First-principles data

hexagonal CaMg₂ (P6/mmm) / DFT-PBE / E_f: -0.05 eV/atom; vs experimental value: CaMg2 (P63/mmc): formation enthalpy = -40.18 kJ/mol (calorimetry)
tetragonal MgCd₂S₃ (I4̄m2) / DFT-PBEsol / E_f: -0.88 eV/atom
CuIr (P4/mmm) / DFT (LDA) / E_f: 0.31 eV/atom
hexagonal TiAgAl₂ (P6̄m2) / WC (remark: doubtful: it includes the strain energy of another functional's geometry) / E_f: -0.24 eV/atom
CuAl2-type Ta₂Ni / DFT-PBEsol / E_f: -0.25 eV/atom
hexagonal TaVN₂ (P6̄m2) / DFT-PBEsol / E_f: -1.32 eV/atom
cubic Rb₂SiF₆ (Fm3̄m) / DFT-r2SCAN / E_f: -3.42 eV/atom; vs experimental value: formation enthalpy = -2838 kJ/mol (single crystal, 298 K)
tetragonal TiSiC₂ (P4̄m2) / DFT-PBE (remark: doubtful: it includes the strain energy of another functional's geometry) / E_f: -0.07 eV/atom
MoAl2 (P6/mmm) / DFT-PBEsol / E_f: -0.13 eV/atom
ZrMoNb2N4 (P-6m2) / PET-OMAD-S (machine-learned potential) / E_f: -1.23 eV/atom
TiSiN (I-4m2) / RPBE / E_f: -0.41 eV/atom
Al4PSb3 (R3m) / PBE+D3 / E_f: -0.24 eV/atom
rhombohedral InAlO₃ (R3m) / rev-vdW-DF2 / E_f: -2.47 eV/atom
hexagonal TiZr₂NbN₄ (P6̄m2) / DFT-PBEsol / E_f: -1.69 eV/atom
NaSbTe2 (R-3m) / DFT-PBEsol / E_f: -0.44 eV/atom
3C-SiC (F-43m) / DFT (LDA) (remark: doubtful: it includes the strain energy of another functional's geometry) / E_f: -0.29 eV/atom; vs experimental value: formation enthalpy = -65.3 kJ/mol (β, cubic, 298 K)